DFT results

| Compound | Space group | System | Functional | Remark | Result | measured |
|---|---|---|---|---|---|---|
| (100)-oriented YFe4As2 surface | P42/mnm, tetragonal | d_slab = 3.6 Å | GGA-PBEsol | - | density of states within about 0.2 eV of the Fermi level 0.903 states/eV per atom; spin polarisation near the Fermi level -18.31 %; largest spin moment on one atom 2.430 μB | - |
| (100)-oriented Pt2CuGa surface | I4/mmm, tetragonal | d_slab = 4.0 Å | r²SCAN | - | work function 5.04 eV | - |
| TaNb3Ru4 | P4/mmm, tetragonal | - | GGA-PBEsol | - | lowest optical phonon at the zone centre (negative if imaginary) 52.43 cm⁻¹ | - |
| Y4Ru3Rh | P4/mmm, tetragonal | Rh(Ru)^{0} defect (site 1 of 3), pure-element reservoirs, 32-atom supercell | GGA-PBEsol | - | formation energy -1.23 eV | - |
| ScNi4Zn | F-43m, cubic | Zn(Ni)^{0} defect, pure-element reservoirs, 24-atom supercell | r²SCAN | - | formation energy 0.09 eV | - |
| In2BP3 | I-4m2 | Fe substituting for In, 1 in 10 | GGA-PBEsol | doubtful | net spin moment of the cell 1 μB | - |
| Ge2Mg2SeS2Te | Cm, monoclinic | - | B3LYP | - | calculated band gap 1.63 eV | - |
| (100)-oriented AgHg2AlS4 surface | I-42m, tetragonal | d_slab = 11.5 Å | PET-OMat-S (machine-learned potential) | - | surface energy 0.27 J/m² | - |
| (10-10)-oriented Hf4CN3 surface | P-3m1, trigonal | d_slab = 13.6 Å | MGGAC | - | density of states within about 0.2 eV of the Fermi level 0.247 states/eV per atom | - |
| (10-10)-oriented NiCu surface | P63/mmc, hexagonal | d_slab = 4.3 Å | r²SCAN | - | work function 4.85 eV | - |
| MgPd5Ag4 | P4/mmm | (101) surface, 12.3 Å film | GGA-PBEsol | - | surface energy 1.62 J/m² | - |
| CaO4Cl2 | Ccce, orthorhombic | - | GW (G0W0@r²SCAN) | - | calculated band gap 5.94 eV | - |
| ZrCuSiAs-type LaZnAsO | P4/nmm | - | r²SCAN+D4 | - | calculated widest gap near the Fermi level 0.861 eV; calculated gap between filled and empty levels 0.861 eV | band gap = 1.5 eV (tetragonal ZrCuSiAs-type, quoted from earlier work) |
| (001)-oriented Zr2RhAu6 surface | C2/m, monoclinic | d_slab = 12.5 Å | HSE | - | density of states within about 0.2 eV of the Fermi level 0.406 states/eV per atom | - |
| ZrAuGa | Pnma, orthorhombic | Si(Ga) defect, 1 out of 8 | r²SCAN+rVV10 | - | calculated gap between filled and empty levels 0.000 eV | - |
| Ti6Bi2P | - | (10-10) film, thickness: approx. 12 Å, indexing: ordered cell, substitution: Ta for outermost Ti | TASK | - | density of states within about 0.2 eV of the Fermi level 0.615 states/eV per atom | - |
| Sc2GeTe | R3m, rhombohedral | - | HSE | - | density of states within about 0.2 eV of the Fermi level 0.135 states/eV per atom | - |
| (010)-oriented ScInN2 surface | Pmc21, orthorhombic | d_slab = 18.3 Å | HISS | - | calculated smallest direct gap 3.282 eV | - |
| NbPt2 | Immm, orthorhombic | Au(Pt) defect, 1 out of 18 | r²SCAN | - | lattice constant a 2.811 Å; lattice constant b 3.981 Å; lattice constant c 8.517 Å; mean distance from the doped site to its 12 nearest neighbours 2.843 Å; change in volume per atom 0.440 % | - |
| CrAsTe | Pca21 | (100) surface, 9.4 Å film | PBEsol+DMFT | - | largest lasting moment of a d shell in the paramagnet 3.581 μB; largest instantaneous moment of a d shell 3.767 μB | - |
| (11-20)-oriented NiAgCu2In2 surface | P3m1, trigonal | d_slab = 8.8 Å | optPBE-vdW | - | work function 4.54 eV | - |
| Y5AgIn4 | P4/mmm, tetragonal | - | MS-PBEl | - | density of states within about 0.2 eV of the Fermi level 0.662 states/eV per atom | - |
| rubidium nickel tribromide | P63/mmc, hexagonal | - | r²SCAN | not the ground state | net magnetic moment 0.40 μB per atom | - |
| TiNi9Si2 | P4/mmm, tetragonal | V(Ti)^{0} defect, 48 atoms/cell | SG4 | - | density of states within about 0.4 eV of the Fermi level 0.829 states/eV per atom | - |
| AlGa3Se4TeS | Pm, monoclinic | - | r²SCAN | - | mean electron effective mass 0.41 electron masses | - |
| BaSbSe2F | P21/c, monoclinic | sheet, 1L nanosheet | HSE12+SOC | - | calculated band gap 2.24 eV | - |
| (10-10)-oriented Mg6Ir2Ag surface | P-3m1, trigonal | d_slab = 7.9 Å | optB86b-vdW | - | work function 3.96 eV | - |
| Mg4Au3Ge | C2/m, monoclinic | - | r²SCAN | - | lattice constant a 8.037 Å; lattice constant b 4.627 Å; lattice constant c 8.082 Å; density 8.924 g/cm³; mean distance to the nearest neighbour 2.813 Å; mean distance from Au to its 8 nearest neighbours 2.839 Å | - |
| CaScTaIr2 | - | (100) film, thickness t ≈ 9 Å | MS1 | - | density of states within about 0.2 eV of the Fermi level 0.832 states/eV per atom | - |
| (11-20)-oriented ScPbIO6 surface | P312, trigonal | d_slab = 5.4 Å | DFT-LDA | - | electron affinity 5.01 eV | - |
| (010)-oriented BeZnTe2 surface | Cm, monoclinic | d_slab = 4.1 Å | PBEsol+D3(BJ) | - | ionization potential 5.53 eV | - |
| (010)-oriented Zr3Ti2TaN6 surface | C2/m, monoclinic | d_slab = 4.7 Å | r²SCAN+SOC | doubtful: it includes the strain energy of another functional's geometry | surface energy 2.70 J/m² | - |